{"compound": "V2AlC MAX phase", "space_group": "P63/mmc", "system": "+2% uniaxial strain along [0001]", "method": "PET-OMat-S (machine-learned potential)", "average volume per atom [Å3/atom]": 12}
{"compound": "SiO2", "space_group": "I-4m2", "method": "SevenNet-l3i5 (machine-learned potential)", "average volume per atom [Å3/atom]": 21, "expt.": "SiO2 (P3121): volume = 12.62 Å³/atom (diffraction)"}
{"compound": "hexagonal ErZn5 intermetallic", "space_group": "P6/mmm, no. 191", "system": "-1% [0001] uniaxial strain", "method": "MACE-MPA-0 (machine-learned potential)", "average volume per atom [Å3/atom]": 17, "expt.": "unstrained ErZn5 (P6/mmm): volume = 17.54 Å³/atom (diffraction)"}
{"compound": "Fe3Pt2Ni3", "space_group": "Pmmm", "method": "DFT-PBEsol", "average volume per atom [Å3/atom]": 12}
{"compound": "tetragonal SrCaVO4 (strontium calcium vanadium oxide)", "space_group": "I4mm, no. 107", "system": "-0.8% [001] uniaxial strain", "method": "SevenNet-0 (machine-learned potential)", "average volume per atom [Å3/atom]": 13}
{"compound": "B1 PbSe", "method": "SCAN", "average volume per atom [Å3/atom]": 29, "expt.": "volume = 28.71 Å³/atom (diffraction)"}
{"compound": "monoclinic Y2HfTiO7 (yttrium hafnium titanium oxide)", "space_group": "Cm, no. 8", "system": "-1% isotropic strain within the (010) plane", "method": "SevenNet-l3i5+D3(BJ) (machine-learned potential)", "average volume per atom [Å3/atom]": 15}
{"compound": "monoclinic Pb2SeSO6", "space_group": "Pm, no. 6", "system": "-2% isotropic strain within the (010) plane", "method": "SevenNet-0 (machine-learned potential)", "average volume per atom [Å3/atom]": 16}
{"compound": "zavaritskite (BiOF)", "space_group": "P4/nmm, no. 129", "method": "SevenNet-l3i5+D3(BJ) (machine-learned potential)", "average volume per atom [Å3/atom]": 15, "expt.": "volume = 14.57 Å³/atom (diffraction)"}
{"compound": "SiSn", "space_group": "R3m", "method": "GFN1-xTB (tight binding)", "average volume per atom [Å3/atom]": 27}
{"compound": "monoclinic Pt2Ni2GeSi3", "space_group": "Pm, no. 6", "system": "+0.75% [100] uniaxial strain", "method": "PET-OMat-S (machine-learned potential)", "average volume per atom [Å3/atom]": 14}
{"compound": "orthorhombic Gd2AgGe3 (gadolinium silver germanide)", "space_group": "Fmmm, no. 69", "method": "PBE+U", "average volume per atom [Å3/atom]": 22}
{"compound": "HfZrNb2O8", "space_group": "Pmm2", "system": "+1.5% biaxial strain in the (001) plane", "method": "DFT-PBE", "average volume per atom [Å3/atom]": 11}
{"compound": "monoclinic RuRh intermetallic", "space_group": "C2, no. 5", "system": "+1% isotropic strain within the (010) plane", "method": "DFT-PBEsol", "average volume per atom [Å3/atom]": 14}
{"compound": "orthorhombic TiZr2HfSi4 (titanium zirconium hafnium silicide)", "space_group": "Pmm2, no. 25", "method": "DFT-PBEsol", "average volume per atom [Å3/atom]": 17}
{"compound": "defect chalcopyrite ZnGa2S4", "space_group": "I-4, no. 82", "method": "DFT-PBE", "average volume per atom [Å3/atom]": 22}